When Cl6 Li2 Na1 Pu1 (R3) is calculated with DFT (r2SCAN), the site-projected magnetic moment of Pu is 4.71 Bohr magnetons. When Ba1 Mo1 O6 Pa1 (P-31c) is calculated with DFT (r2SCAN), the site-projected magnetic moment of Pa is 0.08 Bohr magnetons and the site-projected magnetic moment of Mo is 0.50 Bohr magnetons. When Cr1 F4 Mg1 (C2/c) is calculated with r2SCAN+U, the site-projected magnetic moment of Cr is 3.11 Bohr magnetons. We ran DFT (r2SCAN) on In2 La2 Sc1 (Immm) and found that its site-projected magnetic moment of La is 0.19 Bohr magnetons and its site-projected magnetic moment of Sc is 0.26 Bohr magnetons. We ran r2SCAN+U on O6 Pu1 Rb3 Sr2 (C2/m) and found that its site-projected magnetic moment of Pu is 2.83 Bohr magnetons. We ran r2SCAN+U on Fr3 Mn2 O8 (R-3m) and found that its site-projected magnetic moment of Mn is 0.49 Bohr magnetons. When Cr2 Na3 O6 V1 (C2/m) is calculated with r2SCAN+U, the site-projected magnetic moment of Cr is 2.44 Bohr magnetons and the site-projected magnetic moment of V is -1.51 Bohr magnetons. Measurements on CrCl3 (R-3) find an ordered moment of 2.86 μB (single crystal, for Cr, 5.5 K, single-crystal neutron diffraction). We ran r2SCAN+U+rVV10 on CrCl₃ (chromic chloride) (C2/m) and found that its site-projected magnetic moment of Cr is 2.74 Bohr magnetons. When C₁₂H₁₆Br₂CuN₈ (C2/c) is calculated with r2SCAN+rVV10, the site-projected magnetic moment of Cu is 0.66 Bohr magnetons. When Ge2 Mn3 Si1 Zr3 (P-62m) is calculated with DFT (r2SCAN), the site-projected magnetic moment of Zr is -0.36 Bohr magnetons, the site-projected magnetic moment of Mn is 3.32 Bohr magnetons and the site-projected magnetic moment of Si is -0.10 Bohr magnetons. When Pu3O5N (C2/c) is calculated with DFT (r2SCAN), the site-projected magnetic moment of N is -0.41 Bohr magnetons. When TiNi2Si2 (I4/mmm) is calculated with DFT (r2SCAN), the site-projected magnetic moment of Ti is 0.11 Bohr magnetons and the site-projected magnetic moment of Ni is 0.12 Bohr magnetons.